Calculated properties

Compound; Space group; Case; Theory; Remark; Result; expt.
CaMgO2; R-3m, No. 166; (11-20)-plane biaxial strain: -1%; PBE; -; conduction-band effective mass 0.36 m0; -
ordered Ti0.5Zr0.5O2; Cmmm, No. 65; -; SevenNet-0 (machine-learned potential); -; ΔHf -3.2 eV/atom; ZrTiO4 (Pbcn): formation enthalpy -2024.1 kJ/mol, or -3.4964 eV/atom (298 K)
SnO; -; free-standing 2D crystal, -0.8% in-plane biaxial strain; HSE06@PBE; -; electron affinity 2.7 eV; -
SnGe9; R3m; -; GFN1-xTB (tight binding); -; atomic volume 25 Å³/atom; -
PtRu3; Imm2, No. 44; -; PBEsol+SOC; doubtful: it includes the strain energy of another functional's geometry; ΔHf 0.1 eV/atom; -
ordered Hf0.75Zr0.25O2; P-42m, No. 111; -1% strain applied along the [001] axis; PBE; -; "elastic strain energy 1.012 meV/atom; applied uniaxial stress (σ > 0 for tension) -2.815 GPa"; -
TaScO4; P-1, No. 2; +0.5% strain applied along the [100] axis; LAK; -; calculated bandgap energy 4.1 eV; -
S; P3221; -; rev-vdW-DF2; -; directional harmonic mean hole mass ⟨1/mh*⟩⁻¹ 1.529 m0; -
ordered Ge0.75Si0.25; C2/m, No. 12; +2% strain applied along the [001] axis; Tersoff (force field); without LO-TO splitting; highest-frequency Γ mode without LO–TO splitting 488 cm^-1; -
GaAlNSb; P3m1; -; WC; doubtful; near-Fermi-level density of states (DOS, window half-width ≈ 0.2 eV) 0.281 states/eV per atom; -
WZ InP; -; -; revTPSS; -; atomic volume 26 Å³/atom; InP (F-43m): volume 25.27 Å³/atom (diffraction)
In5IrLa; P4/mmm, No. 123; under biaxial strain of +1.6% in the (001) plane, other dimensions fixed; PBEsol; -; "near-Fermi-level density of states (DOS, window half-width ≈ 0.2 eV) 0.344 states/eV per atom; elastic strain energy 6.633 meV/atom; mean in-plane normal stress in the tension-positive convention 2.762 GPa"; -
alpha-ZrNBr; -; (001)-plane biaxial strain: +1.6%; r²SCAN+D3(BJ); -; "cell parameter a 3.668 Å; lattice parameter b 4.170 Å; lattice parameter c 8.579 Å; ρ 4.685 g/cm^3; average nearest-neighbor distance ⟨dNN⟩ 2.361 Å; shortest center-to-vertex distance in the Zr coordination polyhedron 2.158 Å"; ZrNBr (Pmmn): a = 3.581, b = 4.116, c = 8.701 Å (diffraction, on the paper's own axes)
LiMg2Zn; Fm-3m; -; PBE+D3; -; "near-Fermi-level density of states (DOS, window half-width ≈ 0.2 eV) 0.256 states/eV per atom; average band velocity magnitude at EF 10.84 10⁵ m/s"; -
BrF3; Cmc21, No. 36; under biaxial strain of +1% in the (001) plane, other dimensions fixed; HSE06@PBE; -; calculated bandgap energy 3.8 eV; -
Nb4Ta2AsP5; Imm2, No. 44; -; PET-MAD-S 1.6+D3(BJ) (machine-learned potential); -; ΔHf -1.1 eV/atom; -